Computed values

We ran r2SCAN on tetragonal RbCuC2 (space group P4/mmm) and found that its heat of formation is 0.18 eV atom⁻¹.
When orthorhombic Y2AlSi (space group Amm2) is calculated with MACE-MPA-0 (machine-learned potential), the heat of formation is -0.69 eV atom⁻¹.
We ran r2SCAN on trigonal CsRbCdFeH6 (space group P3m1) and found that its heat of formation is -0.17 eV atom⁻¹.
We ran AM05 on trigonal In2PSb (space group P3m1) (remark: doubtful: it includes the strain energy of another functional's geometry) and found that its heat of formation is -0.09 eV atom⁻¹.
When trigonal HfW2Se4Te2 (space group P3m1) is calculated with r2SCAN (remark: doubtful: it includes the strain energy of another functional's geometry), the heat of formation is -0.54 eV atom⁻¹.
When C11H24Cl6Tl2Te2 (space group P-1) is calculated with r²SCAN+D3(BJ), the heat of formation is -0.31 eV atom⁻¹.
We ran PBEsol on tetragonal Mn2VGa3 (space group P4/mmm) and found that its heat of formation is -0.18 eV atom⁻¹.
When tetragonal Ti2Rh4Ni2B (space group I4/mmm) is calculated with SCAN+rVV10 (remark: doubtful: it includes the strain energy of another functional's geometry), the heat of formation is -0.70 eV atom⁻¹.
We ran HSE06 on tetragonal Ca3W2O7 (space group I4/mmm) (remark: doubtful: it includes the strain energy of another functional's geometry) and found that its heat of formation is -2.33 eV atom⁻¹.
When trigonal Sn2VSSe5 (space group P3m1) is calculated with r²SCAN+D3(BJ), the heat of formation is -0.54 eV atom⁻¹.
We ran PET-OMat-S (machine-learned potential) on monoclinic MnCo2Pt4Ni (space group P2/m) and found that its heat of formation is -0.16 eV atom⁻¹.
We ran HSE06 on triclinic AgAuGa2Se8 (space group P-1) (remark: doubtful: it includes the strain energy of another functional's geometry) and found that its heat of formation is -0.14 eV atom⁻¹.
When hexagonal Co3Pd (space group P6_3/mmc) (spins ferromagnetic) is calculated with RPA@PBEsol (remark: doubtful: it includes the strain energy of another functional's geometry), the heat of formation is -0.04 eV atom⁻¹.
We ran PBEsol on tetragonal MnCo2Sn (space group I4/mmm) (remark: not the ground state) and found that its heat of formation is -0.05 eV atom⁻¹. Measurements on MnCo2Sn (Fm-3m) find a formation enthalpy of -62.41 kJ/mol (powder, 298 K, high-temperature direct synthesis calorimetry).
We ran PBEsol on tetragonal In2WO6 (space group I-42m) and found that its heat of formation is -1.80 eV atom⁻¹.
We ran PBEsol on monoclinic Ce4IrSeS2 (space group P2/m) and found that its heat of formation is -1.57 eV atom⁻¹.
We ran SevenNet-0 (machine-learned potential) on tetragonal NdSCl (space group P4/nmm) and found that its heat of formation is -2.14 eV atom⁻¹.
When cubic WCo4Pt (space group F-43m) is calculated with r2SCAN (remark: doubtful), the heat of formation is 0.00 eV atom⁻¹.
When monoclinic Cr2TiTaN4 (space group Cm) is calculated with PET-OMat-S (machine-learned potential), the heat of formation is -0.91 eV atom⁻¹.
We ran r2SCAN on cubic Ga4As3Bi (space group P-43m) and found that its heat of formation is -0.29 eV atom⁻¹.
We ran HSE06 on monoclinic Zr4VCrN6 (space group C2/m) (remark: doubtful) and found that its heat of formation is -1.40 eV atom⁻¹.
We ran MACE-MPA-0 (machine-learned potential) on monoclinic TaNbCo2 (space group P2_1/m) and found that its heat of formation is -0.19 eV atom⁻¹.
We ran PBEsol on tetragonal HfZr2Mg3 (space group I4/mmm) and found that its heat of formation is 0.15 eV atom⁻¹.
We ran PET-MAD-S 1.6 (machine-learned potential) on orthorhombic Ga2AlN2P (space group Imm2) and found that its heat of formation is -0.64 eV atom⁻¹.